Ca3MgTe4(201) surface [Cmmm] was studied in r2SCAN (remark: about 0.5 eV more on a face of like energy), where its EA (semi-local DFT) equals 2.66 eV and its ionization potential (semilocal DFT) equals 4.73 eV.

Within r²SCAN+rVV10, Cs2NaAlP2(010) surface [Ibam] is found to have an EA (semi-local DFT) of -0.27 eV and an ionization potential (semilocal DFT) of 1.49 eV.

Within r²SCAN+rVV10, CuNb3O8(111) surface [C2/m] (remark: a learned potential puts a cut that couldn't be used 0.19 J/m² lower) is found to have an EA (semi-local DFT) of 5.20 eV and an ionization potential (semilocal DFT) of 6.03 eV.

DyClF2(010) surface [Cmcm] was studied in r²SCAN+rVV10 (remark: 4f levels left out), where its EA (semi-local DFT) equals 2.64 eV and its ionization potential (semilocal DFT) equals 8.31 eV.

Within r²SCAN+rVV10, Li5AlSi2O8(10-1) surface [C2] is found to have an EA (semi-local DFT) of 1.71 eV and an ionization potential (semilocal DFT) of 7.17 eV.

alpha-Ag3VO4(11-1) surface was studied in r2SCAN (remark: about 0.6 eV less on a face of like energy), where its EA (semi-local DFT) equals 4.57 eV and its ionization potential (semilocal DFT) equals 5.98 eV.

AsS2(001) surface [C2/m] was studied in r²SCAN+rVV10, where its EA (semi-local DFT) equals 4.10 eV and its ionization potential (semilocal DFT) equals 5.25 eV.

GaCrTeO6(110) surface [P4_2nm] was studied in r²SCAN+rVV10, where its EA (semi-local DFT) equals 5.13 eV and its ionization potential (semilocal DFT) equals 7.00 eV.

Within r²SCAN+rVV10, the (010) surface of Hg(OH)F [P212121] is found to have an EA (semi-local DFT) of 5.36 eV and an ionization potential (semilocal DFT) of 6.93 eV.

Within r²SCAN+rVV10, Na2TiBr6(0001) surface [R-3] is found to have an EA (semi-local DFT) of 5.53 eV and an ionization potential (semilocal DFT) of 7.30 eV.

Measurements on the (110) surface of ZnS (F-43m) find an electron affinity of 3.8 eV ((110) face, photoemission ionisation energy minus band gap) and an ionisation energy of 7.5 eV ((110) face, photoemission). Within r²SCAN+rVV10, zincblende ZnS(110) surface [F-43m] is found to have an EA (semi-local DFT) of 3.62 eV and an ionization potential (semilocal DFT) of 6.32 eV.

TmCuMo2O8(010) surface [P2/c] was studied in r2SCAN (remark: about 1.3 eV more on a face of like energy; 4f levels left out), where its EA (semi-local DFT) equals 4.47 eV and its ionization potential (semilocal DFT) equals 5.43 eV.

GeAs4S8(100) surface [F-43m] was studied in r²SCAN+rVV10, where its EA (semi-local DFT) equals 4.50 eV and its ionization potential (semilocal DFT) equals 5.51 eV.

CaSi2B2O8(1-10) surface [P-1] was studied in r2SCAN, where its EA (semi-local DFT) equals -0.34 eV and its ionization potential (semilocal DFT) equals 6.40 eV.

The (11-1) surface of V2O3(SeO4)2 [C2/c] was studied in r2SCAN, where its EA (semi-local DFT) equals 6.74 eV and its ionization potential (semilocal DFT) equals 9.17 eV.

Ba2HgO2Cl2(001) surface [C2/m] was studied in r²SCAN+rVV10, where its EA (semi-local DFT) equals 1.79 eV and its ionization potential (semilocal DFT) equals 5.72 eV.